First-principles data

cubic Al₄NbY in No. 216 by PBEsol -> G_VRH 80.55 GPa, aggregate Young's modulus Y (VRH) 194.9 GPa, elastic stiffness coefficient c11 226.0 GPa, elastic stiffness coefficient c12 54.85 GPa, elastic stiffness coefficient c44 77.38 GPa, Poisson's ratio (Hill) 0.210
orthorhombic Ni₂RbCs₃O₄ in No. 38 by PBEsol+U (remark: doubtful: it includes the strain energy of another functional's geometry) -> Cs₂NiO₂–Rb₂NiO₂ mixing energy (I4/mmm endmembers as reference) 5.534 meV/atom
tetragonal CuZnYSi₂ in No. 119 by HSE06 -> cell volume per atom 16.5 Å3/atom
rhombohedral BiAl₂LiO₆ in No. 146 by WC -> cell volume per atom 10.2 Å3/atom
VMnIrNi in Pmmm, -2% uniaxial strain along [100] by r²SCAN+rVV10 (remark: doubtful) -> electronic density of states near the Fermi level (within about 0.2 eV) 0.793 states/eV per atom, mean carrier speed at the Fermi energy 3.258 10⁵ m/s, spin polarization P close to the Fermi level -32.49 %, maximum local spin moment 3.335 μ_B, total energy per atom referenced to zero strain 2.485 meV/atom, stress along the uniaxial loading direction (positive for tension) -3.102 GPa
tetragonal PdCs₂Cl₄ in No. 123 by PET-MAD-S 1.6+D3(BJ) (machine-learned potential) -> direction-averaged lattice contribution to the thermal conductivity at 300 K 0.783 W/(m·K), in-plane (⊥ c) lattice thermal conductivity at 300 K 0.703 W/(m·K), c-axis component of the lattice thermal conductivity tensor at 300 K 0.941 W/(m·K), average κL at 300 K (isotopically pure) 0.784 W/(m·K)
Ta4Pt in I4/m by r2SCAN -> enthalpy of formation -0.30 eV per atom
orthorhombic HgSrBaSb₂ in No. 36 by PET-OMat-S (machine-learned potential) -> enthalpy of formation -0.82 eV per atom
1T-TiTe2 in P-3m1, +4.5% shear strain between [1-100] and [0001] by HSE06+D3(BJ) -> computed band gap Eg 0.00 eV [lab value: unstrained TiTe2 (P-3m1): band gap = 0 eV (metallic, no gap)]
trigonal Fe₂Si in No. 164 by LDA -> magnetic moment per atom 0.63 Bohr magnetons per atom
tetragonal Zn₂Ca₃Eu in No. 99 by PET-OMat-S (machine-learned potential) -> bulk modulus 22 GPa
Cs2SrSn2Se2S2 in C2/m by PBEsol -> average electron effective mass 0.33 m_0
tetragonal GaHg₂AgTe₄ in No. 121, biaxially strained by -1.2% in the (001) plane by PBEsol (remark: without LO-TO splitting) -> highest Γ-point phonon frequency 193 cm-1
CdAl2SeTe3 in P1 by DD-r²SCANH -> computed band gap Eg 2.90 eV
chalcopyrite GaAgSe₂ in No. 122, under 1.5 GPa pressure by PBEsol -> lowest optical-branch frequency at the BZ center (negative for an imaginary mode) 17.02 cm-1
monoclinic SnPbTeSe in No. 11, +2.4% [100]/[010] shear strain by HISS+SOC (remark: doubtful: the cell may not be fully relaxed) -> computed minimum direct energy gap 0.671 eV, total energy per atom referenced to zero strain 1.650 meV/atom, shearing stress 0.634 GPa
monoclinic ScYK₂Te₄ in No. 10 by PBEsol (remark: doubtful) -> static dielectric constant ε0 15.2
tetragonal MgK₂SiS₄ in No. 121 by r²SCAN+D3(BJ)-ATM+SOC -> cell volume per atom 22.9 Å3/atom
Ti2Ir3RhSn2 in C222 by r²SCAN+SOC -> electronic density of states near the Fermi level (within about 0.4 eV) 0.387 states/eV per atom, TiRh₂Sn–TiIr₂Sn mixing energy (I4/mmm endmembers as reference) -6.198 meV/atom
SrSiO3 in Pm-3m, -1.6% uniaxial strain along [110] by RS-DDH -> computed minimum direct energy gap 6.179 eV
PbRuTeO6 in P312, at 10 GPa by HSE06 -> magnetic moment per atom 0.22 Bohr magnetons per atom
cubic Zr₃MgN in No. 221 by r2SCAN -> electronic density of states near the Fermi level (within about 0.2 eV) 0.448 states/eV per atom, Drude ħω_p (rms average over x, y and z) 3.725 eV, direction-averaged ρλ 16.57 10⁻¹⁶ Ω m²
AgInTe2 in I-42d by PET-MAD-S 1.6 (machine-learned potential) (remark: without LO-TO splitting) -> highest Γ-point phonon frequency 160 cm-1 [lab value: highest zone-centre phonon = 168 cm⁻¹ (far-infrared reflectivity)]
monoclinic PdPtBa₄ in No. 12 by LDA+U -> computed band gap Eg 0.00 eV